DFT results

1. ordered KIn0.5Ga0.5S2 (space group I-4): PBEsol (remark: without LO-TO splitting) ω_max(Γ) 357 cm⁻¹
2. Ru3Nb2La (space group P4/mmm), +1.6% biaxial strain in the (100) plane: HSE06 (remark: without LO-TO splitting) ω_max(Γ) 285 cm⁻¹
3. GaAs: PET-OMAD-S (machine-learned potential) (remark: without LO-TO splitting) ω_max(Γ) 255 cm⁻¹ [measured: highest zone-centre phonon = 269 cm⁻¹ (far-infrared ellipsometry)]
4. IrCoTa2Zr2Si4 (space group C222): PBEsol (remark: without LO-TO splitting) ω_max(Γ) 528 cm⁻¹
5. CuNiSrSi (space group R3m): PET-OMat-S (machine-learned potential) (remark: without LO-TO splitting) ω_max(Γ) 338 cm⁻¹
6. Zr2YN3 (space group I4/mmm), +0.5% biaxial strain in the (001) plane: r2SCAN (remark: without LO-TO splitting) ω_max(Γ) 503 cm⁻¹
7. In5PBi2Sb2 (space group R3m): LDA (remark: without LO-TO splitting) ω_max(Γ) 295 cm⁻¹
8. PtO (space group P42/mmc): PET-OMAD-S (machine-learned potential) (remark: without LO-TO splitting) ω_max(Γ) 632 cm⁻¹ [measured: highest zone-centre phonon = 657 cm⁻¹ (B1g, highest of Raman-active modes only, Raman scattering)]
9. VMo2Mn (space group F-43m): MACE-MPA-0 (machine-learned potential) (remark: without LO-TO splitting) ω_max(Γ) 240 cm⁻¹
10. ordered Hg0.4Cd0.6S0.6Te0.4 (space group R3m): r2SCAN (remark: without LO-TO splitting) ω_max(Γ) 284 cm⁻¹
11. GeSi5C5Sn (space group P3m1): PBEsol (remark: without LO-TO splitting) ω_max(Γ) 867 cm⁻¹
12. Cd4SSeTe2 (space group P3m1): r2SCAN (remark: without LO-TO splitting) ω_max(Γ) 268 cm⁻¹
13. ZnNiYSi2 (space group I-4m2): HSE06 (remark: without LO-TO splitting) ω_max(Γ) 450 cm⁻¹
14. PdCaF6 (space group Fm-3m), on the lattice of SrPdF6: PBEsol (remark: without LO-TO splitting) ω_max(Γ) 554 cm⁻¹
15. h-BN (space group P63/mmc), +3% shear strain between [1-100] and [0001]: r2SCAN+rVV10 (remark: doubtful: the differences between the cells may be largely numerical noise or rounding; without LO-TO splitting) ω_max(Γ) 1371 cm⁻¹ [measured: unstrained BN (hexagonal, P63/mmc): highest zone-centre phonon = 1370 cm⁻¹ (Lorentz oscillator parameters from literature infrared data)]
16. Sr2SeI2 (space group P-3m1), on the lattice of Sr2TeI2: rVV10 (remark: without LO-TO splitting) ω_max(Γ) 148 cm⁻¹
17. ordered LiBa0.5Ca0.5As (space group P-3m1): MACE-MPA-0 (machine-learned potential) (remark: without LO-TO splitting) ω_max(Γ) 364 cm⁻¹
18. ordered MgSe0.125S0.125Te0.75 (space group Pm), +2% uniaxial strain along [010], other dimensions held: PBEsol (remark: without LO-TO splitting) ω_max(Γ) 305 cm⁻¹
19. SnPd2Mg2 (space group Immm): BEEF-vdW (remark: without LO-TO splitting) ω_max(Γ) 295 cm⁻¹
20. GaCl2I (space group P-1), at 0.5 GPa: r2SCAN+D3(BJ) (remark: without LO-TO splitting) ω_max(Γ) 420 cm⁻¹
21. AlCuMg2Se4 (space group I-42m), -1.5% biaxial strain in the (100) plane: SOGGA (remark: without LO-TO splitting) ω_max(Γ) 353 cm⁻¹
22. CoNiW2P4 (space group P-3m1): r2SCAN (remark: without LO-TO splitting) ω_max(Γ) 398 cm⁻¹
23. BiRbK2F6 (space group R3): r2SCAN (remark: without LO-TO splitting) ω_max(Γ) 426 cm⁻¹
24. C2H3AgClN (space group P2_1/m), at 3 GPa: HSE06+D3(BJ) (remark: without LO-TO splitting) ω_max(Γ) 3164 cm⁻¹
25. HP3-SiS2: rev-vdW-DF2 (remark: without LO-TO splitting) ω_max(Γ) 531 cm⁻¹ [measured: SiS2 (bulk chain structure of edge-sharing tetrahedra, Ibam): highest zone-centre phonon = 630 cm⁻¹ (Raman)]
26. Hg4SSe2Te (space group P4/mmm): PET-OMat-S (machine-learned potential) (remark: without LO-TO splitting) ω_max(Γ) 191 cm⁻¹
27. Ba3O2Te (space group P-3m1): r2SCAN (remark: without LO-TO splitting) ω_max(Γ) 334 cm⁻¹
28. TaCrSrBaO6 (space group F-43m), at 2 GPa: MACE-MPA-0 (machine-learned potential) (remark: not the ground state; without LO-TO splitting) ω_max(Γ) 802 cm⁻¹
29. SnMo2S6 (space group P-3m1), on the lattice of Hf2SnS6: rVV10 (remark: without LO-TO splitting) ω_max(Γ) 331 cm⁻¹
30. CdPd7 (space group Fm-3m), -1.2% uniaxial strain along [110]: MACE-MPA-0 (machine-learned potential) (remark: without LO-TO splitting) ω_max(Γ) 206 cm⁻¹
31. GaZn2AuBa (space group Imm2): MACE-MPA-0 (machine-learned potential) (remark: without LO-TO splitting) ω_max(Γ) 147 cm⁻¹
32. ordered In0.2Al0.8P (space group Imm2), +6.75% shear strain between [100] and [001]: r2SCAN (remark: without LO-TO splitting) ω_max(Γ) 453 cm⁻¹